First-principles data

Bi₄K₃RbSr₄ in I4mm, tetragonal was studied in r2SCAN (remark: doubtful), where its hole effective mass m_h* harmonically averaged over directions equals 0.985 m₀. TeZr₃ in P4/mmm, tetragonal was studied in PBEsol, where its heat of formation equals 0.20 eV atom⁻¹. Ca2AgInSe4 in I-42m was studied in r2SCAN, where its theoretical density equals 4.054 g cm⁻³, its mean nearest-neighbour distance equals 2.675 Å, its unit-cell parameter a equals 6.405 Å, its length of lattice vector c equals 12.35 Å and its average distance from the Ca site to its 4 nearest neighbors equals 2.821 Å. GaO₃Sc in P6₃/mmc, hexagonal was studied in PBEsol, where its lowest q = 0 optical phonon frequency ν_opt (minus sign if imaginary) equals 110.7 cm⁻¹. Cd₂Hg₂S₅Zn in R3m, rhombohedral was studied in PET-OMAD-S (machine-learned potential), where its volume equals 23.8 Å³/atom. Au₂CdS₄Sn in I4̄2m, tetragonal was studied in PET-OMAD-S (machine-learned potential), where its heat of formation equals -0.21 eV atom⁻¹. Within PBEsol, B₂Ga₂LuY₃ in Cm, monoclinic is found to have a mean density of states in a window of roughly ±0.4 eV centred on E_F of 0.737 states/eV per atom, a Voigt–Reuss–Hill shear modulus of 58.51 GPa, an E_VRH of 143.2 GPa, a highest Γ-point phonon frequency of the simulation cell of 447.7 cm⁻¹, a Hill-averaged Poisson ratio of 0.224 and a speed of sound (longitudinal, polycrystalline) of 5.019 km s⁻¹. Within r2SCAN+SOC, NiAs-type NbS is found to have a volume of 15.8 Å³/atom. Experiment gives it a volume of 15.42 Å³/atom (diffraction). Within r2SCAN+rVV10, HfPtSTe₅Zr in Cm, monoclinic is found to have a mean bond length at the S site for 3-fold coordination of 2.499 Å and a mean bond length at the Te site for 3-fold coordination of 2.856 Å. Within HISS+SOC, Hf₂O₇Ra₂Sr in I4/mmm, tetragonal is found to have a theoretical minimum direct energy gap of 5.725 eV and a hole effective mass m_h* harmonically averaged over directions of 1.134 m₀. Ag₃Al₄Cu in P4/mmm, tetragonal was studied in MS-B86bl, where its mean density of states in a window of roughly ±0.2 eV centred on E_F equals 0.349 states/eV per atom. Within r2SCAN+D3(BJ), AlB₂BaGaO₇ in R3, rhombohedral is found to have an electron band mass of 0.55 m₀. Within SevenNet-0 (machine-learned potential), BiCa₂O₆Sc in R3, rhombohedral (remark: without LO-TO splitting) is found to have a highest Γ-point phonon frequency of 617 cm⁻¹. Within PBEsol, LiSnAs in P63mc (remark: without LO-TO splitting) is found to have a highest Γ-point phonon frequency of 266 cm⁻¹. Within r2SCAN, AgH₆NaPt in P312, trigonal is found to have a volume of 11.4 Å³/atom. zinc-blende CdSe in F-43m was studied in SevenNet-l3i5 (machine-learned potential) (remark: without LO-TO splitting), where its highest Γ-point phonon frequency equals 162 cm⁻¹. Experiment gives it a zone-centre TO phonon of 169 cm⁻¹ (zincblende, 300 K). Within PBEsol+D3, Cu₂In₄PSbTe₄ in C222, orthorhombic is found to have a theoretical bandgap energy of 0.00 eV. WTaGe2Si2 in Cm was studied in r2SCAN, where its mean density of states in a window of roughly ±0.2 eV centred on E_F equals 0.231 states/eV per atom, its direction-averaged ω_p equals 4.344 eV and its directionally averaged resistivity–mean free path product equals 18.33 10⁻¹⁶ Ω m². HfFeNiSi2 in I-4m2 was studied in MS-B86bl, where its volume equals 13.3 Å³/atom. Within vdW-DF2, gamma′-Ni3Al in Pm-3m (+2% uniaxial strain along [001], other dimensions held) (remark: without LO-TO splitting) is found to have a highest Γ-point phonon frequency of 275 cm⁻¹. Within r2SCAN, Mg3CdO4 in C2/m (remark: without LO-TO splitting) is found to have a highest Γ-point phonon frequency of 572 cm⁻¹. ordered In₀.₇₅Ga₀.₂₅Se in R3m, rhombohedral (+1.5% (0001) biaxial strain) was studied in rVV10, where its energy relative to the unstrained structure equals 2.935 meV atom⁻¹ and its mean biaxial stress (tension positive) equals 1.044 GPa. Within HSE06, Rb3WO3F3 in R3 (+1.5% shear strain between [1-100] and [11-20]) is found to have a theoretical minimum direct energy gap of 6.164 eV. Within r2SCAN, GaInTiZr in P4mm, tetragonal is found to have a phonon contribution to the basal-plane electrical resistivity at 300 K of 15.14 μΩ cm, a ρ_ph(300 K) along c of 57.71 μΩ cm, an electron-phonon interaction constant lambda of 0.280 and an electron mean free path (EMFP) at 300 K of 7.297 nm.